First-principles data

With SevenNet-0 (machine-learned potential), we obtain for palladium a G$_{VRH}$ of 44.51 GPa, a polycrystalline Young's modulus (Hill) of 122.5 GPa, an elastic modulus C$_{11}$ of 192.3 GPa, an elastic modulus C$_{12}$ of 150.1 GPa, an elastic modulus C$_{44}$ of 72.93 GPa and a VRH Poisson's ratio of 0.376. Experimentally, it has a shear modulus of 43.6 GPa (fcc, 298 K, annealed), a Young's modulus of 113 GPa (291 K), a C11 of 227 GPa (fcc, 300 K), a C12 of 176.1 GPa (0 K, low-temperature limit), a C44 of 71.73 GPa (single crystal, 300 K) and a Poisson's ratio of 0.38.
Calculations on CeLaTeI$_2$ (space group R3m) with DFT-LDA yield a magnetic moment per atom of 0.22 μB per atom.
Calculations on a (001)-oriented surface of tantalum monoboride (space group Cmcm) (6.3 Å thick film) with r²SCAN yield a WF of 3.64 eV. Measurements on TaB (Cmcm) find a work function of 2.89 eV.
With HSE, we obtain for a sheet of Mo4Se5STe2 (remark: doubtful) an ionization energy of 5.56 eV.